Calculations on Bi2MnSe4 [C2/m] with r2SCAN yield a volume per atom of 27.2 A^3/atom.
With r²SCAN+rVV10, we obtain for hexagonal Ta7Cu3O19 [P6_3/m] a volume per atom of 11.6 A^3/atom.
With r²SCAN+U, we obtain for rhombohedral ZnFeC2O6 [R-3] a volume per atom of 9.6 A^3/atom.
Calculations on orthorhombic PtHfSi [Pnma] with r2SCAN yield a volume per atom of 16.0 A^3/atom. In experiments on it, the volume is 15.91 Å³/atom (diffraction).
With r²SCAN+U, we obtain for monoclinic NiMgP2O7 [C2] a volume per atom of 10.6 A^3/atom.
With r²SCAN+U, we obtain for hexagonal WFe2Ba3O9 [P6_3mc] a volume per atom of 13.7 A^3/atom.
Calculations on orthorhombic ZnNa2Si2O6 [Fdd2] with HSE06 yield a volume per atom of 13.0 A^3/atom. As measured, it has a volume of 12.87 Å³/atom (diffraction).
Calculations on tetragonal SnCdAs2 [P-4m2] with r²SCAN+rVV10 yield a volume per atom of 27.9 A^3/atom.